DFT results

When ordered W0.75Mo0.25Se2 [Pmm2, orthorhombic] (+1.5% biaxial strain parallel to (010)) is calculated with optB88-vdW (remark: doubtful), the conduction-band effective mass is 0.68 m₀.

We ran DFT-PBE on wurtzite BeSe [P63mc, hexagonal] (remark: doubtful) and found that its conduction-band effective mass is 0.43 m₀.

When ordered Sn0.25Ge0.75Se0.5Te0.5 [Pm, monoclinic] is calculated with rev-vdW-DF2 (remark: doubtful: the gap is so narrow that the bands may be inverted), the conduction-band effective mass is 0.25 m₀.

When Sc4InBN6 [P3m1] is calculated with DFT-r2SCAN, the conduction-band effective mass is 0.32 m₀.

We ran LDA+U on K2AgFeF6 [Fm-3m] (remark: not the ground state; doubtful) and found that its conduction-band effective mass is 7.89 m₀.

When Cu2KSe4V [Ama2, orthorhombic] (-1% biaxial strain parallel to (100)) is calculated with DFT-PBE, the conduction-band effective mass is 2.72 m₀.

We ran DFT-PBEsol on tetragonal perovskite BaO3Ti (remark: doubtful) and found that its conduction-band effective mass is 0.59 m₀. Measurements on it find an electron mass of 6.5 m_e.

We ran DFT-PBEsol on SiGe3C4 [P-43m] (+2% uniaxial strain along [001]) and found that its conduction-band effective mass is 0.39 m₀.

When Mo2S3Se [Pmm2] is calculated with GFN1-xTB (tight binding) (remark: doubtful: it relaxed to a cell whose proportions differ from the given one's by over 8%), the conduction-band effective mass is 0.81 m₀.

We ran DFT-PBE on ordered In0.5Sc0.5N [P3m1, trigonal] (uniaxial [1-100] strain of +2%) and found that its conduction-band effective mass is 0.20 m₀.

When Cd2STe [Cm] is calculated with PW91, the conduction-band effective mass is 0.07 m₀.

We ran DFT (LDA) on corundum-type Ga2O3 (-3% biaxial strain parallel to (0001)) and found that its conduction-band effective mass is 0.25 m₀. Experiment gives Ga2O3 (alpha (corundum, rhombohedral), R-3c) an electron mass of 0.316 m_e (film, along c, infrared ellipsometry).